{"compound": "CsCu3O2", "space_group": "P-3m1", "method": "r2SCAN+rVV10", "cell volume per atom [Å^3/atom]": 20, "observed": "volume 21.65 Å³/atom (diffraction)"}